Computed values

Within DFT-LDA, ordered Cd0.5Zn0.5Te (space group P4/mmm) is found to have a near-Fermi-level density of states (DOS, window half-width ≈ 0.2 eV) of 0.476 states/eV per atom and a Fermi velocity averaged over the Fermi surface of 5.801 10⁵ m/s.
Within PET-OMAD-S (machine-learned potential), CaSc2O4 (space group Pnma) (+1.5% uniaxial strain along [010]) is found to have an E(ε) − E(0) of 2.311 meV per atom and an axial stress under uniaxial loading (tensile positive) of 4.279 GPa.
Within r2SCAN meta-GGA, PdPt4Ni3 (space group I4/mmm) (+0.5% biaxial strain in the (110) plane) (remark: doubtful) is found to have an E(ε) − E(0) of 0.857 meV per atom and a mean in-plane stress (negative in compression) of 1.969 GPa.
Within PET-OMat-S (machine-learned potential), AsHgInSe (space group R3m) is found to have a K0 of 43 GPa.
SrB2S4 (space group I4/m) was studied in DFT (PBEsol), where its K0 equals 33 GPa.
Within DFT (PBEsol), BaMnO8S2 (space group R-3) is found to have a net magnetization of 0.42 μB/atom.
Within PET-OMat-S (machine-learned potential), zircon-type gadolinium orthovanadate (+1.5% biaxial strain in the (100) plane) is found to have a cell volume per atom of 14.5 Å³/atom. When unstrained GdVO4 (I41/amd) is measured, the volume is 13.86 Å³/atom (293 K, diffraction).
Mn7Ga2O6 (manganese gallium oxide) (space group C2/m) was studied in r2SCAN meta-GGA, where its cell volume per atom equals 12.3 Å³/atom.
B2N4PSb3 (space group I-4m2) was studied in rMS-RPBEl, where its cell volume per atom equals 13.9 Å³/atom.
the Pt-Ni compound Pt5Ni3 (space group Cmmm) (spins alternating (100) planes) was studied in MS-B86bl (remark: doubtful: it includes the strain energy of another functional's geometry), where its energy with respect to the ferromagnetically initialized state equals 25.27 meV per Ni atom.
Sr2GaTe4 (space group P21/m) was studied in r2SCAN meta-GGA, where its near-Fermi-level density of states (DOS, window half-width ≈ 0.4 eV) equals 0.075 states/eV per atom.
SeTeZr (space group P3m1) (+2.4% biaxial strain in the (0001) plane) was studied in r2SCAN+rVV10, where its length of lattice vector a equals 3.972 Å, its cell length c equals 19.29 Å, its density ρ equals 5.629 g/cm³, its mean nearest-neighbour distance equals 2.805 Å, its shortest bond length from Te to its first coordination sphere equals 2.903 Å and its longest Te bond length in the first coordination shell equals 2.930 Å.
NiAl3 (nickel trialuminide) (space group Pmmm) (-0.8% biaxial strain in the (001) plane) was studied in WC, where its near-Fermi-level density of states (DOS, window half-width ≈ 0.2 eV) equals 0.388 states/eV per atom and its Fermi velocity averaged over the Fermi surface equals 7.827 10⁵ m/s.
SnAu2F8 (tin gold fluoride) (space group P-1) was studied in HSE06+D3(BJ) (remark: doubtful: it includes the strain energy of another functional's geometry), where its heat of formation equals -1.54 eV per atom.
Within PET-OMAD-S (machine-learned potential), Cu2HgSSnTe3 (space group Cm) (+1% uniaxial strain along [010]) is found to have an E(ε) − E(0) of 0.452 meV per atom and an axial stress under uniaxial loading (tensile positive) of 0.537 GPa.
Within PBEsol+D3(BJ), Ca4SbBr5 (space group C2/m) (+1.5% uniaxial strain along [010]) is found to have an electron band mass of 0.52 m_0.